Computed values

LaMoO4 (010) (space group #15), film thickness 17.2 Å | HSE06 hybrid DFT | magnetic moment 0.17 μ_B/atom
Fe2CoNi (space group #160) | HISS | magnetic moment 2.23 μ_B/atom
Ti3CrN4 (11-20) (space group #166), film thickness 4.5 Å | GGA-PBEsol | magnetic moment 0.23 μ_B/atom
perovskite EuCrO3 (001), film thickness 8.0 Å | HSE06 hybrid DFT (remark: not the ground state) | magnetic moment 1.80 μ_B/atom
LaTa2Fe3 (110) (space group #123), film thickness 4.3 Å | optPBE-vdW | magnetic moment 0.40 μ_B/atom
iron(II) pyrophosphate (Fe2P2O7), thin (010)-oriented layer, thickness ≈ 12 Å, Cr substituted for the outermost Fe | HISS | magnetic moment 0.73 μ_B/atom
FeNi5P (space group #123) | HSE06 hybrid DFT | magnetic moment 0.74 μ_B/atom
Ba2CuP2O8 (001) (space group #12), film thickness 19.8 Å | r2SCAN meta-GGA (remark: not the ground state) | magnetic moment 0.08 μ_B/atom
VMnCoSi (space group F-43m), (110) surface, 5.9 Å film | r2SCAN meta-GGA (remark: doubtful) | magnetic moment 0.44 μ_B/atom
Mn2Fe3Pt2Ni3 (space group #99) | GGA-PBEsol (remark: not the ground state) | magnetic moment 1.46 μ_B/atom
BaEuH2Cl2 (space group Imma) | r2SCAN meta-GGA | magnetic moment 1.17 μ_B/atom
Pt4Ni5 (110) (space group #12), film thickness 13.3 Å | HSE06 hybrid DFT | magnetic moment 0.78 μ_B/atom
manganese aluminum (MnAl) (space group #221) | HSE06 hybrid DFT | magnetic moment 1.74 μ_B/atom
EuAuAs (space group #194) | HISS | magnetic moment 2.33 μ_B/atom [measured: saturation moment per atom = 2.273 μB (in a saturating field, in the basal plane, 2 K, vibrating sample magnetometry)]
RhCo3 (space group Pm-3m), (311) surface, 4.3 Å film | PBEsol+SOC | magnetic moment 1.61 μ_B/atom
FeIrCo4 (110) (space group #47), film thickness 6.2 Å | HSE06 hybrid DFT (remark: not the ground state) | magnetic moment 1.93 μ_B/atom
RhCo3Ni2Al6 (001) (space group #12), film thickness 12.2 Å | r2SCAN meta-GGA | magnetic moment 0.19 μ_B/atom
VH4O2I2 (space group C2/m) | HSE06 hybrid DFT | magnetic moment 0.33 μ_B/atom
o-thulium manganite | HSE06 hybrid DFT | magnetic moment 1.20 μ_B/atom
W2Mo, thin (101)-oriented layer, approximately 12 Å thick, {310} in cubic notation, with chromium replacing the outermost tungsten | optB86b-vdW | magnetic moment 0.26 μ_B/atom
WMn2Ga (110) (space group #225), film thickness 8.3 Å | GGA-PBEsol | magnetic moment 0.52 μ_B/atom
FeCo2 (001) (space group #12), film thickness 7.9 Å | SOGGA | magnetic moment 2.08 μ_B/atom
Pt4NiCo5 (space group #65) | AM05 | magnetic moment 1.13 μ_B/atom
Fe2Ir (110) (space group #12), film thickness 5.3 Å | HSE06 hybrid DFT | magnetic moment 2.53 μ_B/atom